Formula & Symmetry & System & experiment & Functional & Remark & Result \\
\hline
CrFe$_{3}$Te$_{4}$ & P-43m & -2% biaxial strain in the (001) plane & - & PBEsol+DMFT & - & largest long-lived d-shell local moment in the paramagnetic state 2.033 Bohr magnetons; largest instantaneous d-electron local moment 2.590 Bohr magnetons \\
Hf6N6TeS2 & P-31m & - & - & DFT (r2SCAN) & - & cell volume per atom 15.0 Å³/atom \\
Co$_{4}$NiPt$_{4}$ & I4/mmm & - & - & hybrid DFT (HSE06) & - & magnetic moment 1.16 μB per atom \\
NiSb$_{2}$V & P6$_{3}$/mmc & - & - & BEEF-vdW & - & D(E) averaged from about 0.2 eV below to about 0.2 eV above E$_{F}$ 0.735 states/eV per atom \\
ScPd2Co & P4/mmm & - & - & MS2 & - & D(E) averaged from about 0.2 eV below to about 0.2 eV above E$_{F}$ 0.242 states/eV per atom; average band velocity magnitude at E$_{F}$ 5.815 10⁵ m/s; spin polarisation in the vicinity of the Fermi level -46.08 %; largest local spin magnetic moment μ$_{spin}$ 1.765 Bohr magnetons \\
Ta7Mo & P4/mmm & - & - & SevenNet-0 (machine-learned potential) & - & cell volume per atom 17.9 Å³/atom \\
WRuCo & P63/mmc & - & - & DFT (PBEsol) & - & cell volume per atom 13.0 Å³/atom \\
Cs$_{2}$Li$_{2}$Se$_{4}$Zr & C222 & - & - & TPSS & doubtful: it includes the strain energy of another functional's geometry & heat of formation -1.40 eV per atom \\
As$_{2}$AuIn & C2/m & +0.8% biaxial strain in the (001) plane & - & WC & - & D(E) averaged from about 0.2 eV below to about 0.2 eV above E$_{F}$ 0.250 states/eV per atom; average band velocity magnitude at E$_{F}$ 8.782 10⁵ m/s \\
F$_{3}$Kr & P2$_{1}$/c & - & - & r²SCAN+D3(BJ) & doubtful & effective mass of electrons 3.21 mₑ \\
Nb6C5P & P-31m & - & - & MS2 & - & D(E) averaged from about 0.4 eV below to about 0.4 eV above E$_{F}$ 0.465 states/eV per atom \\
Hg$_{4}$S$_{3}$Te$_{3}$Zn$_{2}$ & P3m1 & at 4.5 GPa & - & DFT (r2SCAN) & - & volume strain ε$_{V}$ -7.173 % \\
LaNi2TaO6 & R3 & - & - & DFT (r2SCAN) & - & cell volume per atom 11.7 Å³/atom \\
Fe$_{7}$Ti$_{2}$ & Fmmm & - & - & DFT (r2SCAN) & doubtful & D(E) averaged from about 0.2 eV below to about 0.2 eV above E$_{F}$ 0.636 states/eV per atom; spin polarisation in the vicinity of the Fermi level -25.36 %; largest local spin magnetic moment μ$_{spin}$ 2.485 Bohr magnetons \\
ordered Sc$_{0.8}$Al$_{0.2}$N & I4/m & - & - & MACE-MPA-0 (machine-learned potential) & - & compression modulus 214 GPa \\
InTe & Fm-3m & -1.2% uniaxial strain along [111] & unstrained InTe (I4/mcm): band gap = 0.22 eV (polycrystal, optical absorption) & hybrid DFT (HSE06) & - & calculated bandgap energy 0.00 eV \\
Al$_{4}$As$_{3}$GaN$_{2}$ & I-4m2 & at 3 GPa & - & HISS & - & calculated minimum vertical band gap 0.335 eV \\
InS$_{3}$Si & P-31m & - & - & SCAN & doubtful: it includes the strain energy of another functional's geometry & heat of formation -0.74 eV per atom \\
TiAgF6 & Fm-3m & - & - & rSCAN & - & D(E) averaged from about 0.2 eV below to about 0.2 eV above E$_{F}$ 0.673 states/eV per atom \\
SSc$_{2}$Te$_{2}$ & Cm & - & - & r²SCAN+D3(BJ) & - & cell volume per atom 26.8 Å³/atom \\
BaLaNiSbO6 & Cm & - & - & GW (G₀W₀@HSE06) & doubtful: the step to a band edge, which was taken from another method's bands, may not hold here & calculated bandgap energy 4.54 eV \\
huanzalaite (MgO$_{4}$W) & - & +0.5% biaxial strain in the (001) plane & - & hybrid DFT (HSE06) & - & effective mass of electrons 2.10 mₑ \\
Cs$_{3}$F$_{6}$Rh & C2/m & - & - & optPBE-vdW & doubtful: it includes the strain energy of another functional's geometry & heat of formation -2.55 eV per atom \\
Ge$_{2}$SSe$_{2}$Sn & C2 & C2 order with 50% unlike pairs & - & DFT (LDA) & doubtful: it relaxed to a cell whose proportions differ from the given one's by over 8% & calculated bandgap energy 0.00 eV \\
Sr$_{2}$Te$_{3}$ & P-1 & on the lattice of Sr2Se3 & - & DFT (PBEsol) & - & calculated bandgap energy 0.18 eV \\
Mg$_{4}$O$_{7}$Zn$_{3}$ & R3m & -3% biaxial strain in the (11-20) plane & - & DFT (PBEsol) & - & cell volume per atom 9.1 Å³/atom \\
Ca2Au2STeF2 & P4mm & - & - & DFT (LDA) & - & cell volume per atom 17.6 Å³/atom \\
Sc2SbS & R-3m & - & - & MACE-MPA-0 (machine-learned potential) & - & C44 63.74 GPa; Poisson's ratio (Hill) 0.238; longitudinal sound speed in the polycrystalline material 5.210 km/s; S-wave velocity of the polycrystalline material 3.056 km/s; Debye temperature from elastic constants 364.1 K \\
pre-perovskite PbTiO3 & I4/m & - & volume = 14.65 Å³/atom (293 K, diffraction) & DFT (PBEsol) & - & cell volume per atom 14.5 Å³/atom \\
NiOSr$_{3}$ & Pm-3m & - & - & r²SCAN+rVV10 & - & heat of formation -0.99 eV per atom \\
AgAlSe$_{2}$ & P-4m2 & +1.5% biaxial strain in the (001) plane & unstrained AgAlSe2 (I-42d): volume = 23.83 Å³/atom (diffraction) & DFT (r2SCAN) & - & cell volume per atom 24.8 Å³/atom \\
Gd$_{2}$MoO$_{2}$ & I4/mmm & +2% uniaxial strain along [001] & - & DFT (r2SCAN) & - & D(E) averaged from about 0.2 eV below to about 0.2 eV above E$_{F}$ 0.138 states/eV per atom; spin polarisation in the vicinity of the Fermi level -52.98 %; largest local spin magnetic moment μ$_{spin}$ 6.784 Bohr magnetons \\